First-principles data

Q: What does DFT-PBEsol give for ordered In1.5Al0.5O3 (space group R-3, No. 148)?
A: The mean electronic dielectric constant ε∞ is 4.459 and the polarization-averaged long-wavelength refractive index is 2.112.

Q: What does DFT (LDA) give for Mg3NbSbO8 (space group R3m, No. 160)?
A: The mean electronic dielectric constant ε∞ is 3.644, the polarization-averaged long-wavelength refractive index is 1.909 and the birefringence (ne − no) is 0.057.

Q: What does EV93 give for RbAcS2 (space group P63/mmc, No. 194)?
A: The mean electronic dielectric constant ε∞ is 3.993, the polarization-averaged long-wavelength refractive index is 1.998 and the birefringence (ne − no) is -0.184.

Q: What does AK13 give for CsHO (space group Cmc21, No. 36) (+1.5% equibiaxial strain in (001))?
A: The mean electronic dielectric constant ε∞ is 2.486 and the polarization-averaged long-wavelength refractive index is 1.577.

Q: What does DFT-PBEsol give for Ca2WS5 (space group C2, No. 5) (remark: doubtful)?
A: The mean electronic dielectric constant ε∞ is 7.295 and the polarization-averaged long-wavelength refractive index is 2.701.

Task: estimate the r2SCAN+D3(BJ)-ATM result for Mg3Zn4O7 (space group R3m) (+3% biaxial strain in the (0001) plane).
Answer: mean electronic dielectric constant ε∞ 3.690 and polarization-averaged long-wavelength refractive index 1.921

Q: What does SOGGA give for Rb2TaNbO6 (space group Imm2)?
A: The mean electronic dielectric constant ε∞ is 5.226 and the polarization-averaged long-wavelength refractive index is 2.286.

Q: What does SG4 give for H2AlCl5 (space group P1, No. 1)?
A: The mean electronic dielectric constant ε∞ is 2.336 and the polarization-averaged long-wavelength refractive index is 1.528.

Task: estimate the DFT-PBEsol result for RaAsH (space group R3m, No. 160) (remark: doubtful).
Answer: mean electronic dielectric constant ε∞ 7.792 and polarization-averaged long-wavelength refractive index 2.791

Task: estimate the DFT-r2SCAN result for Cs2RbTlCl4 (space group I4/mmm).
Answer: mean electronic dielectric constant ε∞ 2.641, polarization-averaged long-wavelength refractive index 1.625 and birefringence (ne − no) -0.010

Task: estimate the DFT (LDA) result for CaHgBr2 (space group R-3m, No. 166).
Answer: mean electronic dielectric constant ε∞ 3.617, polarization-averaged long-wavelength refractive index 1.902 and birefringence (ne − no) -0.056

Q: What does DFT-r2SCAN give for CdS (space group P42/mnm)?
A: The mean electronic dielectric constant ε∞ is 5.163 and the polarization-averaged long-wavelength refractive index is 2.272.
Experimentally, CdS (greenockite, P63mc) has a refractive index of 2.506 (at 589 nm). Experimentally, CdS (wurtzite, P63mc) has an electronic permittivity of 5.4.

Q: What does DFT-PBEsol give for Ca3PbO5 (space group P-43m, No. 215) (remark: doubtful)?
A: The mean electronic dielectric constant ε∞ is 6.706 and the polarization-averaged long-wavelength refractive index is 2.590.

Task: estimate the r2SCAN+D3(BJ)-ATM result for Na2AgScCl6 (space group R-3, No. 148).
Answer: mean electronic dielectric constant ε∞ 3.176, polarization-averaged long-wavelength refractive index 1.782 and birefringence (ne − no) 0.029

Task: estimate the DFT-r2SCAN result for BeTlAlSe4 (space group I-4, No. 82) (remark: doubtful).
Answer: mean electronic dielectric constant ε∞ 7.475 and polarization-averaged long-wavelength refractive index 2.734

Q: What does r2SCAN+D3(BJ) give for K2GeBr4 (space group C2/m, No. 12) (+1% equibiaxial strain in (001))?
A: The mean electronic dielectric constant ε∞ is 3.689 and the polarization-averaged long-wavelength refractive index is 1.921.

Task: estimate the DFT-PBEsol result for ordered ZnS0.2Te0.8 (space group I-4m2, No. 119) (remark: doubtful).
Answer: mean electronic dielectric constant ε∞ 8.646, average lattice thermal conductivity at 300 K 9.480 W m⁻¹ K⁻¹, lattice thermal conductivity κ⊥ (normal to c) at 300 K 10.75 W m⁻¹ K⁻¹, κl,avg (300 K, no isotope scattering) 9.780 W m⁻¹ K⁻¹ and polarization-averaged long-wavelength refractive index 2.940

Task: estimate the DFT-r2SCAN result for Na2LiInBr4Cl2 (space group P1, No. 1).
Answer: mean electronic dielectric constant ε∞ 2.866 and polarization-averaged long-wavelength refractive index 1.693

Task: estimate the DFT-PBEsol result for FrPbF3 (space group Pm-3m, No. 221).
Answer: mean electronic dielectric constant ε∞ 3.200, polarization-averaged long-wavelength refractive index 1.789 and birefringence (ne − no) 0.000

Task: estimate the DFT-PBEsol result for 2H-GaP (+1% equibiaxial strain in (11-20)) (remark: doubtful).
Answer: mean electronic dielectric constant ε∞ 10.50 and polarization-averaged long-wavelength refractive index 3.240
When unstrained GaP (F-43m) is measured, the electronic permittivity is 9.11. When unstrained GaP (zincblende, F-43m) is measured, the refractive index is 3.45 (298 K).

Task: estimate the r2SCAN+D3(BJ) result for KB2BiO6 (space group R-3) (on the lattice of KB2SbO6).
Answer: mean electronic dielectric constant ε∞ 3.423, polarization-averaged long-wavelength refractive index 1.850 and birefringence (ne − no) -0.337

Q: What does DFT-PBEsol give for CdInAlSe3Te (space group P1) (+3.6% uniaxial strain along [100]) (remark: doubtful)?
A: The mean electronic dielectric constant ε∞ is 7.846 and the polarization-averaged long-wavelength refractive index is 2.801.

Q: What does DFT-PBEsol give for CsRbCaThSe4 (space group P2/m, No. 10)?
A: The mean electronic dielectric constant ε∞ is 5.190 and the polarization-averaged long-wavelength refractive index is 2.278.

Q: What does DFT-PBEsol give for La2CdPbO4Br2 (space group Amm2, No. 38)?
A: The mean electronic dielectric constant ε∞ is 4.844 and the polarization-averaged long-wavelength refractive index is 2.201.

Q: What does DFT-PBEsol give for ordered AgCl0.75Br0.25 (space group I-42m, No. 121) (+1.5% uniaxial strain parallel to [001]) (remark: doubtful)?
A: The mean electronic dielectric constant ε∞ is 4.417 and the polarization-averaged long-wavelength refractive index is 2.102.

Q: What does DFT-PBEsol give for BaLa2HfO6 (space group R3)?
A: The mean electronic dielectric constant ε∞ is 4.431, the polarization-averaged long-wavelength refractive index is 2.105 and the birefringence (ne − no) is -0.067.

Task: estimate the DFT-r2SCAN result for Ba4PbTeSe4 (space group I4/m, No. 87).
Answer: mean electronic dielectric constant ε∞ 6.347, polarization-averaged long-wavelength refractive index 2.519 and birefringence (ne − no) 0.338

Q: What does DFT-r2SCAN give for Ca3Al2Te6 (space group R3, No. 146) (remark: doubtful)?
A: The mean electronic dielectric constant ε∞ is 5.952 and the polarization-averaged long-wavelength refractive index is 2.440.

Q: What does DFT-r2SCAN give for Na2TiF6 (space group P-31m)?
A: The mean electronic dielectric constant ε∞ is 2.162, the polarization-averaged long-wavelength refractive index is 1.470 and the birefringence (ne − no) is 0.009.
Experimentally, Na2TiF6 (hexagonal, P321) has a refractive index of 1.412 (at 589 nm, along c).

Q: What does DFT-r2SCAN give for Fr2K2Br3Cl (space group Pm, No. 6)?
A: The mean electronic dielectric constant ε∞ is 2.493 and the polarization-averaged long-wavelength refractive index is 1.579.

Q: What does DFT-PBEsol give for Ba2Mg2Te3Se (space group Pm, No. 6)?
A: The mean electronic dielectric constant ε∞ is 7.585 and the polarization-averaged long-wavelength refractive index is 2.754.

Task: estimate the r2SCAN+D3(BJ)-ATM result for FrIBrCl (space group R3m, No. 160).
Answer: mean electronic dielectric constant ε∞ 3.397, polarization-averaged long-wavelength refractive index 1.843 and birefringence (ne − no) 0.511